Calculated properties

DFT-PBEsol gives cubic Ag3NbS4 (P-43m, No. 215) a harmonic average of the effective mass of holes over crystal directions of 0.708 m_0, a VRH shear modulus G of 14.63 GPa, an isotropic Young's modulus in the Voigt–Reuss–Hill (VRH) scheme of 37.72 GPa, a stiffness matrix element C11 of 66.46 GPa and a stiffness matrix element C12 of 11.55 GPa. DFT (LDA) gives MgZn4O5 (Cm) (-3.6% biaxial strain in the (100) plane, other dimensions held) a harmonic average of the effective mass of holes over crystal directions of 0.590 m_0. DFT-PBE gives monoclinic SnGe4Te5 (Cm, No. 8) a harmonic average of the effective mass of holes over crystal directions of 0.171 m_0. GFN1-xTB (tight binding) gives tetragonal SnSi3Ge4 (P-4m2, No. 115) (remark: doubtful: the gap is so narrow that the bands may be inverted) a harmonic average of the effective mass of holes over crystal directions of 0.128 m_0. DFT-r2SCAN predicts that TiPtS4 (C2/m) (on the lattice of ZrPtS4) has a harmonic average of the effective mass of holes over crystal directions of 0.946 m_0. GLLB-SC predicts that hexagonal WMoTe4 (P-6m2, No. 187) has a harmonic average of the effective mass of holes over crystal directions of 0.517 m_0. vdW-DF-cx gives monoclinic SnGeO3 (C2/m, No. 12) (+1.5% biaxial strain in the (001) plane) a harmonic average of the effective mass of holes over crystal directions of 0.511 m_0. r2SCAN+D3(BJ)-ATM predicts that monoclinic SnPtS2Se2 (P2/m, No. 10) (remark: doubtful: it relaxed to a cell whose proportions differ from the given one's by over 8%) has a harmonic average of the effective mass of holes over crystal directions of 0.579 m_0. DFT-PBE predicts that hexagonal tungsten disulphide (WS2) (P63/mmc, No. 194) (+1.5% uniaxial strain along [1-100], other dimensions held) has a harmonic average of the effective mass of holes over crystal directions of 0.602 m_0. Experiment gives WS2 (single-layer 2H, P63/mmc) a hole mass of 0.45 m_e (monolayer, doped, 85 K, ARPES). DFT-r2SCAN predicts that Cs2NaYCl6 (Fm-3m) (remark: doubtful) has a harmonic average of the effective mass of holes over crystal directions of 1.819 m_0. DFT-PBEsol gives CaSnHf2O6 (Amm2) a harmonic average of the effective mass of holes over crystal directions of 0.700 m_0. GFN1-xTB (tight binding) gives 4H-SiC (P63mc) (+2% biaxial strain in the (11-20) plane, other dimensions held) a harmonic average of the effective mass of holes over crystal directions of 0.983 m_0, an energy difference ΔE with respect to the unstrained lattice of 13.76 meV per atom and an average in-plane stress (tensile positive) of 9.383 GPa. Measurements on unstrained SiC (4H, P63mc) find a hole mass of 1 m_e (300 K).